{"formula": "CuAgGa2Se4", "sg": "No. 5", "xc": "r²SCAN0", "calculated band gap [eV]": 2.17}
{"formula": "CO2", "sg": "No. 136", "experiment": "CO2 (alpha-CO2 (cubic), Pa-3): highest zone-centre phonon = 2344 cm⁻¹ (film, 65 K, infrared transmission spectroscopy)", "xc": "SevenNet-l3i5+D3(BJ) (machine-learned potential)", "remark": "without LO-TO splitting", "maximum zone-center phonon frequency (no LO-TO splitting) [cm-1]": 2315}
{"formula": "TlInCuCl2Br2", "sg": "No. 63", "xc": "r²SCAN", "remark": "doubtful: it includes the strain energy of another functional's geometry", "formation energy per atom [eV/atom]": -0.85}
{"formula": "MnAl2Ga", "sg": "No. 194", "case": "ferromagnetic alignment", "xc": "DFT-LDA", "net magnetization [Bohr magnetons per atom]": 0.23}
{"formula": "Ca4Ni4Ga", "sg": "C2/m", "xc": "HISS", "density of states within about 0.2 eV of the Fermi energy [states/eV per atom]": 0.369}
{"formula": "Ca3Sc2O6", "sg": "No. 139", "xc": "SG4", "lowest zone-center optical phonon frequency (negative if imaginary) [cm-1]": -101.4, "relative permittivity εr (electronic contribution, averaged over directions)": 4.157, "polarization-averaged long-wavelength refractive index": 2.039, "refractive index difference ne − no": -0.009}
{"formula": "Sc3TaCo4", "sg": "No. 123", "case": "under biaxial strain of +1% in the (001) plane", "xc": "TPSS", "density of states within about 0.2 eV of the Fermi energy [states/eV per atom]": 0.955}
{"formula": "Zn2Si2As3Sb", "sg": "No. 5", "xc": "WC", "remark": "doubtful: it includes the strain energy of another functional's geometry", "formation energy per atom [eV/atom]": -0.10}
{"formula": "Sb2Se2Te", "sg": "R-3m", "experiment": "Sb2Se2Te (R3m): volume = 28.79 Å³/atom (diffraction)", "xc": "PBEsol+D3(BJ)", "V/N [Å³ per atom]": 27.1}
{"formula": "Bi2S3", "sg": "No. 56", "case": "under biaxial strain of +0.8% in the (001) plane", "experiment": "Bi2S3 (Pnma): smallest direct gap = 1.7 eV (electrodeposited film)", "xc": "optB88-vdW", "calculated minimum direct band gap [eV]": 1.619}
{"formula": "Mn4NiCu5", "sg": "P3m1", "xc": "MACE-MPA-0 (machine-learned potential)", "remark": "not the ground state", "lowest zone-center optical phonon frequency (negative if imaginary) [cm-1]": 32.44}
{"formula": "Pb3SnZn2Te6", "sg": "P3m1", "xc": "PET-OMat-S (machine-learned potential)", "lowest zone-center optical phonon frequency (negative if imaginary) [cm-1]": -25.04}
{"formula": "ScIr2In", "sg": "No. 225", "xc": "GGA-PBEsol", "V/N [Å³ per atom]": 16.3}
{"formula": "CuNiAl12", "sg": "No. 148", "xc": "EAM (force field)", "V/N [Å³ per atom]": 15.9}
{"formula": "Rb2SbSeCl5", "sg": "I4mm", "xc": "vdW-DF3-opt1", "V/N [Å³ per atom]": 28.4}
{"formula": "W2Sn3S6Se4", "sg": "No. 156", "xc": "MACE-MPA-0 (machine-learned potential)", "remark": "doubtful: it includes the strain energy of another functional's geometry", "formation energy per atom [eV/atom]": -0.29}
{"formula": "SeS", "sg": "No. 1", "xc": "rev-vdW-DF2", "remark": "doubtful: it relaxed to a cell whose proportions differ from the given one's by over 8%", "average electron effective mass [m_e]": 0.26}
{"formula": "C3H5N9", "sg": "P-1", "case": "-1% biaxial strain in the (001) plane", "experiment": "unstrained C3H5N9 (P-1): volume = 9.92 Å³/atom (150 K, diffraction)", "xc": "PET-OMat-S+D3(BJ) (machine-learned potential)", "V/N [Å³ per atom]": 9.8}
{"formula": "C2H4Bi4", "sg": "No. 9", "xc": "HSE06+D3(BJ)", "remark": "doubtful: it includes the strain energy of another functional's geometry", "formation energy per atom [eV/atom]": 0.35}
{"formula": "Y4TiN5", "sg": "No. 87", "xc": "BEEF-vdW", "V/N [Å³ per atom]": 13.7}
{"formula": "Cu2AlBSe4", "sg": "No. 82", "xc": "PET-OMAD-S+D3(BJ) (machine-learned potential)", "lowest zone-center optical phonon frequency (negative if imaginary) [cm-1]": 61.10}
{"formula": "LiLuPtGe", "sg": "No. 216", "case": "at the lattice parameters of LiLuNiGe", "xc": "optB86b-vdW", "Voigt–Reuss–Hill shear modulus [GPa]": 67.64, "VRH Young's modulus [GPa]": 180.4, "C11 [GPa]": 229.7, "C12 [GPa]": 155.5, "C44 [GPa]": 101.1}
{"formula": "CuAgSi4As6", "sg": "No. 8", "xc": "SevenNet-0 (machine-learned potential)", "lowest zone-center optical phonon frequency (negative if imaginary) [cm-1]": 47.09}
{"formula": "Fe3Pt4Si", "sg": "No. 139", "case": "at the lattice parameters of Fe3Co4Si", "xc": "optB86b-vdW", "net magnetization [Bohr magnetons per atom]": 0.93}
{"formula": "V4Ir4Zn3Cu", "sg": "No. 107", "xc": "r²SCAN-L", "density of states within about 0.4 eV of the Fermi energy [states/eV per atom]": 0.418}
{"formula": "Rb2PdPtO4", "sg": "Amm2", "xc": "PBEsol+DMFT", "largest persistent d-electron local moment in the paramagnet [μ_B]": 0.073, "largest instantaneous d-shell moment m_inst [μ_B]": 0.907, "mass enhancement m*/m": 1.008}
{"formula": "Ta3AgAu", "sg": "No. 8", "xc": "TM", "density of states within about 0.4 eV of the Fermi energy [states/eV per atom]": 0.590}
{"formula": "K2SiAsP", "sg": "Ima2", "case": "-2.4% uniaxial strain along [001], other dimensions held", "xc": "MACE-MPA-0 (machine-learned potential)", "strain energy [meV per atom]": 2.381, "longitudinal stress in uniaxial tension (+) or compression (−) [GPa]": -1.130}
{"formula": "NbMoWReSe8", "sg": "Pmm2", "case": "+0.75% biaxial strain in the (010) plane", "xc": "r²SCAN+D3(BJ)", "unit-cell edge length a [Å]": 3.387, "b-axis length [Å]": 12.64, "c [Å]": 5.827, "density [g/cc]": 7.924, "average nearest-neighbour interatomic distance [Å]": 2.529, "distance from selenium to the closest atom in its first coordination shell [Å]": 2.506}
{"formula": "ZrNbSe3Te", "sg": "No. 6", "case": "under biaxial strain of +3% in the (001) plane", "xc": "MS-PBEl", "density of states within about 0.4 eV of the Fermi energy [states/eV per atom]": 0.558}
{"formula": "C10H6Br2AgCl4N2", "sg": "No. 2", "case": "pressure: 1 GPa", "xc": "HSE06+D3(BJ)", "remark": "doubtful: the cell isn't fully relaxed", "calculated band gap [eV]": 0.00}
{"formula": "Mo2Cr2C3", "sg": "No. 12", "xc": "SevenNet-l3i5 (machine-learned potential)", "formation energy per atom [eV/atom]": -0.02}